crystal	space group	functional	cell volume per atom [A^3/atom]	lab value
OsIr3Al4	I4/mmm	DFT (r2SCAN)	13.4	-
Ti2ON2	Iba2, No. 45	DFT (r2SCAN)	10.5	-
La2Be2SiO7	P-421m	DFT (r2SCAN)	11.8	-
Sc3AlH	Pm-3m	r²SCAN+rVV10	17.3	-
Ir3YB2	C2/m, No. 12	DFT (r2SCAN)	14.0	volume = 13.18 Å³/atom (diffraction)
ScSiTe	P4/nmm, No. 129	r²SCAN+D4	21.2	-
Re2Bi5NaO16	P-1, No. 2	r²SCAN+rVV10	14.8	-
Y2H3Se	P4/nmm	r²SCAN+rVV10	14.2	-
Pt2ThSi2	P4/nmm, No. 129	DFT (r2SCAN)	17.9	-
PbHf3B	Pm-3m, No. 221	r²SCAN+rVV10	19.3	-
Cu4U3Ge4	Immm, No. 71	DFT (r2SCAN)	18.1	-
InLiI2	I41/amd, No. 141	r²SCAN+rVV10	34.9	-
TcCuO4	P-43m, No. 215	r²SCAN+rVV10	12.7	-
chalcopyrite SnMgAs2	I-42d, No. 122	r²SCAN+rVV10	27.4	-
corundum Ir2O3	-	DFT (r2SCAN)	11.0	-
RhNiAs	P4/nmm, No. 129	DFT (r2SCAN)	13.1	volume = 12.93 Å³/atom (diffraction)
LaPdBi	Pmmn	r²SCAN+rVV10	27.4	-
CaSiSe3	P-1, No. 2	DFT (r2SCAN)	29.9	-
UFeB4	Cmmm	DFT (r2SCAN)	9.6	-
Al4W2Ca	I4/mmm, No. 139	DFT (r2SCAN)	17.3	-
Sr4MgRe2O12	R-3	DFT (r2SCAN)	13.1	-
Y2Ni2I	P63/mmc	DFT (r2SCAN)	23.2	-
CrLa2H6	Fm-3m, No. 225	DFT (r2SCAN)	11.3	-
ZrHfTe2O8	P21, No. 4	r²SCAN+D4	12.6	-